First-principles data

Measurements on unstrained MgGeO3 (Pbca) find an optical gap of 5.68 eV (polycrystal, 295 K, diffuse reflectance). According to HSE06@PBE, perovskite magnesium metagermanate (ε_biax = +0.5% in the (001) plane) has a theoretical band-gap energy of 4.6 eV. At the DFT-PBE level, Hf4CP3 (Pmmm) shows a ΔHf of -1.1 eV atom⁻¹. According to PBE+D3(BJ), HfSn₂S₅Se (P3m1, No. 156) has a mh* (harmonic average over directions) of 0.573 m₀. At the DFT-r2SCAN level, ZrTi₃O₈ (P4̄m2, No. 115) (ε_biax = -1.2% in the (110) plane) (remark: doubtful) shows a mh* (harmonic average over directions) of 3.012 m₀. At the SevenNet-0 (machine-learned potential) level, SrAl₂TiO₆ (R32, No. 155) shows a V/N of 10 Å^3/atom. At the SevenNet-0+D3(BJ) (machine-learned potential) level, Sr₂ScTaO₆ (C2/m, No. 12) shows a VRH shear modulus G of 46.93 GPa, an E_VRH of 127.7 GPa, a VRH Poisson's ratio of 0.360, an isotropic aggregate VP of 5.855 km s⁻¹, a polycrystalline shear wave velocity of 2.739 km s⁻¹ and a Debye temperature (elastic) of 388.5 K. At the DFT-PBE level, InAlN2 (Pmn21) (at 4.5 GPa) (remark: without LO-TO splitting) shows an ω_max(Γ) of 732 cm⁻¹. As measured, TlBr (Pm-3m) has a zone-centre TO phonon of 43 cm⁻¹ (infrared reflectivity oscillator fit). According to DFT (LDA), B2 thallous bromide (remark: without LO-TO splitting) has an ω_max(Γ) of 47 cm⁻¹. At the DFT-PBEsol level, Ti₂N₂O (Cmc2₁, No. 36) shows a B0 of 104 GPa. At the SevenNet-0 (machine-learned potential) level, NiFe (Imma) shows a ΔE vs. R3̄m order of -22.41 meV/atom. At the MACE-MPA-0 (machine-learned potential) level, InAlO₃ (R3c, No. 161) shows a B0 of 167 GPa. When unstrained In2Ge2O7 (C2/m) is measured, the volume is 12.54 Å³/atom (diffraction). According to DFT-PBE, thortveitite-type In2Ge2O7 (C2/m) (+2.4% biaxial strain in the (010) plane) has a V/N of 14 Å^3/atom.